{"compound": "Si5C2Ge3", "space_group": "R3m", "system": "at 8 GPa", "method": "r2SCAN", "lowest Γ-point phonon frequency excluding acoustic modes (imaginary reported as negative) [cm⁻¹]": 63.80}
{"compound": "KFeI₄", "space_group": "P4̄, tetragonal", "method": "LDA", "calculated energy band gap [eV]": 0.66}
{"compound": "wurtzite magnesium selenide", "space_group": "P6₃mc, hexagonal", "system": "+1.2% (101̄0) biaxial strain", "method": "RS-DDH", "calculated E_g (direct) [eV]": 4.027, "measured": "unstrained MgSe (zinc blende, F-43m): band gap 4.05 eV (300 K)"}
{"compound": "Rb₂LiBi", "space_group": "Cmcm, orthorhombic", "system": "-2% (001) biaxial strain", "method": "HSE06", "a-axis length [Å]": 11.04, "unit cell dimension b [Å]": 8.747, "cell length c [Å]": 6.734, "crystal density [g cm⁻³]": 3.953, "mean nearest-neighbour distance [Å]": 3.227, "shortest Bi nearest-neighbour distance [Å]": 2.735}
{"compound": "BaAuAgGe₂", "space_group": "I4̄m2, tetragonal", "method": "PBEsol", "resistivity ρ at 300 K [uOhm cm]": 18.9}
{"compound": "Pt₂Au₃", "space_group": "R3̄m, rhombohedral", "system": "-2% (0001) biaxial strain", "method": "HSE06", "calculated energy band gap [eV]": 0.00}
{"compound": "CrNi₄", "space_group": "I4/m, tetragonal", "method": "BLYP", "V/N [Å3/atom]": 11.4}
{"compound": "Cd₃HgS₂Se₂", "space_group": "R3m, rhombohedral", "method": "TASK", "hole effective mass (harmonic mean over directions) [m0]": 0.316}
{"compound": "RuPt₂", "space_group": "Cmcm, orthorhombic", "method": "r²SCAN-L", "density of states within about 0.4 eV of the Fermi energy [states/eV per atom]": 1.559}
{"compound": "InMgF₃", "space_group": "Pm3̄m, cubic", "method": "HSE06", "calculated E_g (direct) [eV]": 4.103}
{"compound": "Cu3PSe4", "space_group": "P-43m", "method": "LDA", "lowest Γ-point phonon frequency excluding acoustic modes (imaginary reported as negative) [cm⁻¹]": 61.62}
{"compound": "Ti₃Si₄C₇", "space_group": "R3m, rhombohedral", "method": "PBEsol", "remark": "doubtful", "electron effective mass m* [m0]": 0.77}
{"compound": "Cd₂STe", "space_group": "I4₁/amd, tetragonal", "method": "PBEsol", "density of states within about 0.4 eV of the Fermi energy [states/eV per atom]": 0.315, "max. Γ phonon freq. (computed cell) [cm⁻¹]": 256.2}
{"compound": "RbAs", "space_group": "Cmcm, orthorhombic", "method": "r2SCAN", "density of states within about 0.2 eV of the Fermi energy [states/eV per atom]": 0.387}
{"compound": "Sc₂Ru₃Ir", "space_group": "R3̄m, rhombohedral", "method": "HSE06", "E_f [eV per atom]": -0.53}
{"compound": "LiAuSi₂", "space_group": "P6̄m2, hexagonal", "method": "PET-MAD-S 1.6 (machine-learned potential)", "V/N [Å3/atom]": 30.7}
{"compound": "InGa₂P₂As", "space_group": "Cm, monoclinic", "method": "PET-OMAD-S (machine-learned potential)", "VRH shear modulus G [GPa]": 35.43, "aggregate Young's modulus Y (VRH) [GPa]": 90.62, "ν (Hill average)": 0.279, "Vickers hardness (empirical model) [GPa]": 5.349, "polycrystalline P-wave velocity [km s⁻¹]": 4.914, "polycrystalline shear wave velocity [km s⁻¹]": 2.720}
{"compound": "Hf₂AlSi₂", "space_group": "Immm, orthorhombic", "system": "-1.6% (010) biaxial strain", "method": "r2SCAN", "lowest Γ-point phonon frequency excluding acoustic modes (imaginary reported as negative) [cm⁻¹]": 93.20}
{"compound": "LiGaC", "space_group": "F4̄3m, cubic", "method": "SCAN", "V/N [Å3/atom]": 10.3}
{"compound": "Y6WO12", "space_group": "R-3", "system": "+2.4% uniaxial strain along [0001]", "method": "HSE06", "lowest Γ-point phonon frequency excluding acoustic modes (imaginary reported as negative) [cm⁻¹]": 111.8}
{"compound": "P (phosphorus)", "space_group": "R3̄m, rhombohedral", "system": "at p = 4 GPa", "method": "r²SCAN+D3(BJ)", "V/N [Å3/atom]": 20.3, "measured": "P (Cmce) at ambient pressure: volume 19.03 Å³/atom (293 K, diffraction)"}
{"compound": "Pt₃SSe₂Te₃", "space_group": "P3m1, trigonal", "system": "[11̄00] axis strained uniaxially by +3%", "method": "HSE06+D3(BJ)", "calculated energy band gap [eV]": 0.00}
{"compound": "CsLi₂Sb", "space_group": "Pmmn, orthorhombic", "method": "LDA", "electron effective mass m* [m0]": 0.22}
{"compound": "CaGaSi", "space_group": "Imma", "method": "PBEsol", "calculated energy band gap [eV]": 0.00, "measured": "CaGaSi (phase not stated): band gap 0 eV (a metal, no gap)"}